{"compound": "Al3Cu2CoHfScLi", "space_group": "Pm", "method": "HSE06 hybrid DFT", "calculated energy gap [eV]": 0.0}
{"compound": "AgY5Se8", "space_group": "I-4", "method": "SCAN0", "calculated energy gap [eV]": 3.3}
{"compound": "Ni9Pt2Ge", "space_group": "I4/mmm", "system": "I4/mmm order with 67% unlike pairs", "method": "r2SCAN meta-GGA", "cell volume per atom [Å^3/atom]": 12}
{"compound": "Au4HfSc5", "space_group": "P4/mmm", "method": "r2SCAN meta-GGA", "D(E) averaged from about 0.2 eV below to about 0.2 eV above E_F [states/eV per atom]": 0.710, "shear modulus (VRH average) [GPa]": 44.33, "Young's modulus E in the Hill approximation [GPa]": 116.5, "elastic constant C11 [GPa]": 155.0, "elastic constant C12 [GPa]": 77.07, "elastic constant C13 [GPa]": 84.40}
{"compound": "RuSb", "space_group": "Pnma", "method": "r2SCAN meta-GGA", "cell volume per atom [Å^3/atom]": 19, "expt.": "volume = 18.15 Å³/atom (diffraction)"}
{"compound": "HgAsSb", "space_group": "P4/nmm", "method": "r2SCAN meta-GGA", "compression modulus [GPa]": 38}
{"compound": "GaAlZn2Y", "space_group": "P222_1", "method": "PET-OMat-S (machine-learned potential)", "aggregate shear-wave velocity V_S [km s⁻¹]": 2.697, "elastic Debye temperature θ_D [K]": 338.0}
{"compound": "MnNaCsCl4Br2", "space_group": "I-4m2", "method": "HSE06 hybrid DFT", "ρ_calc [g/cm³]": 3.176, "average nearest-neighbour interatomic distance [Å]": 2.618, "cell parameter a [Å]": 7.251, "length of lattice vector c [Å]": 10.19, "Na-site bond length averaged over the 12 nearest neighbours [Å]": 3.626}
{"compound": "GaMnAu4", "space_group": "Cmmm", "method": "DFT (PBEsol)", "compression modulus [GPa]": 149}
{"compound": "CH3Br", "space_group": "P2_1/c", "system": "on the lattice of CH3Cl", "method": "PBEsol+D3(BJ)", "calculated E_g (direct) [eV]": 4.369}
{"compound": "RhAlCu2", "space_group": "Pmm2", "method": "LAK", "D(E) averaged from about 0.2 eV below to about 0.2 eV above E_F [states/eV per atom]": 0.380}
{"compound": "ordered SnZnTe0.75Se1.25", "space_group": "Cmm2", "method": "DFT-LDA", "remark": "doubtful: it includes the strain energy of another functional's geometry", "formation energy [eV atom⁻¹]": -0.3}
{"compound": "MgZr6Al", "space_group": "Amm2", "method": "MS-PBEl", "remark": "doubtful: it includes the strain energy of another functional's geometry", "total energy with respect to the P4/mmm-ordered phase [meV per atom]": -1.272}
{"compound": "RhBa4P", "space_group": "C2/m", "method": "v2-sregTM", "D(E) averaged from about 0.2 eV below to about 0.2 eV above E_F [states/eV per atom]": 0.715}
{"compound": "ZnPd6Ta", "space_group": "P4/mmm", "method": "PET-OMat-S (machine-learned potential)", "elastic constant C44 [GPa]": 94.75, "Poisson's ratio (Voigt–Reuss–Hill average)": 0.315, "polycrystalline longitudinal elastic wave velocity v_l [km s⁻¹]": 4.712, "aggregate shear-wave velocity V_S [km s⁻¹]": 2.448, "elastic Debye temperature θ_D [K]": 328.7}
{"compound": "UCr2", "space_group": "Imma", "method": "PBEsol+SOC", "D(E) averaged from about 0.2 eV below to about 0.2 eV above E_F [states/eV per atom]": 1.690}
{"compound": "Nb5Ba2O9", "space_group": "P4/mmm", "system": "+2% biaxial strain in the (001) plane", "method": "HSE06 hybrid DFT", "cell volume per atom [Å^3/atom]": 14, "expt.": "unstrained Nb5Ba2O9 (P4/mmm): volume = 13.29 Å³/atom (diffraction)"}
{"compound": "GaTaO4", "space_group": "P1", "method": "AM05", "remark": "doubtful: it includes the strain energy of another functional's geometry", "total energy with respect to the P2/c-ordered phase [meV per atom]": 37.68}
{"compound": "Sn2Cu2Y", "space_group": "P4/nmm", "system": "-2% biaxial strain in the (001) plane", "method": "r2SCAN+D3(BJ)-ATM", "D(E) averaged from about 0.2 eV below to about 0.2 eV above E_F [states/eV per atom]": 0.316, "avg. in-plane stress (+ = tension) [GPa]": -2.131}
{"compound": "wolframite-type VInO4", "system": "-1% biaxial strain in the (100) plane", "method": "DFT (PBEsol)", "harmonic mean of the directional hole effective masses [m_e]": 1.140, "E(ε) − E(0) [meV per atom]": 1.857, "avg. in-plane stress (+ = tension) [GPa]": -2.454}
{"compound": "ordered IrNiGe1.5Si0.5", "space_group": "Pm", "method": "PET-OMat-S (machine-learned potential)", "minimum optical phonon frequency ω_min at the Γ point (imaginary modes negative) [cm-1]": 80.36}
{"compound": "Pt12Fe3Mn", "space_group": "Im-3m", "method": "PBEsol+DMFT", "remark": "not the ground state", "calculated energy gap [eV]": 0.0}
{"compound": "TeS2", "space_group": "P-3m1", "method": "r2SCAN50", "calculated E_g (direct) [eV]": 2.481}
{"compound": "C16H22Br6F2As2Sn", "space_group": "P-1", "method": "rVV10", "shear modulus (VRH average) [GPa]": 3.92, "Young's modulus E in the Hill approximation [GPa]": 10.47, "Poisson's ratio (Voigt–Reuss–Hill average)": 0.336}